formula & space group & system & measured & functional & remark & result \\
\hline
LaNbS4 & No. 15 & - & - & PBEsol & - & mean electron mass 0.38 m_e \\
AgCuTl2S4 & No. 121 & - & - & SevenNet-l3i5 (machine-learned potential) & - & elastic constant C44 16.83 GPa; Poisson's ratio (Hill average) 0.379; longitudinal speed of sound in a polycrystal 3.379 km/s; transverse speed of sound in a polycrystal 1.490 km/s; elastic Debye temperature 171.9 K \\
Sn2GeS3Se3 & No. 156 & - & - & rVV10 & - & shear modulus (Hill average) 15.87 GPa; Young's modulus (Hill average) 41.47 GPa; elastic constant C11 99.28 GPa; elastic constant C12 35.91 GPa; elastic constant C13 17.50 GPa; elastic constant C33 34.07 GPa \\
K2Na2MgZn3P4 & No. 42 & +2% uniaxial strain parallel to [100] & - & r2SCAN & - & volume 21.8 Å³/atom \\
Ta2Co3Ni & No. 166 & - & - & SevenNet-l3i5 (machine-learned potential) & - & bulk modulus 251 GPa \\
zirconium carbosulfide MAX phase & - & -1.5% biaxial strain parallel to (10-10) & unstrained Zr2CS (P63/mmc): volume 15.12 Å³/atom (diffraction) & r2SCAN & - & volume 15.2 Å³/atom \\
CaMgSe2 & No. 123 & -1.5% (100) biaxial strain, out-of-plane dimension fixed & - & B3LYP & - & theoretical smallest direct gap 2.752 eV \\
Pt2CuZn & No. 123 & - & - & MACE-MPA-0 (machine-learned potential) & without LO-TO splitting & top optical phonon 189 cm-1 \\
Li2CaMgBrCl5 & No. 1 & - & - & PET-MAD-S 1.6+D3(BJ) (machine-learned potential) & - & volume 21.8 Å³/atom \\
ordered K0.75Na0.25Cl & No. 65 & - & - & optB88-vdW & without LO-TO splitting & top optical phonon 193 cm-1 \\
Ga3SbNAs3 & No. 38 & same cell size and shape as Ga3AlNAs3 & - & PET-MAD-S 1.6 (machine-learned potential) & - & lowest optical phonon at the zone centre (negative if imaginary) 22.36 cm⁻¹ \\
Hf2ZrSe6 & No. 8 & - & - & r2SCAN & - & volume 25.8 Å³/atom \\
Ca2Li3 & P-3m1 & - & - & WC & - & energy of formation 0.13 eV/atom \\
ordered ZnS0.5Te0.5 & No. 156 & - & - & PBEsol & without LO-TO splitting & top optical phonon 326 cm-1 \\
BaMg3La2 & No. 123 & - & - & PBEsol & - & density of states within about 0.2 eV of the Fermi level 0.933 states/eV per atom; shear modulus (Hill average) 17.36 GPa; Young's modulus (Hill average) 43.23 GPa; elastic constant C11 37.83 GPa; elastic constant C12 21.96 GPa; elastic constant C13 23.75 GPa \\
KHBr2 & No. 15 & same cell size and shape as KHI2 & - & HSE06 & - & theoretical smallest direct gap 5.508 eV \\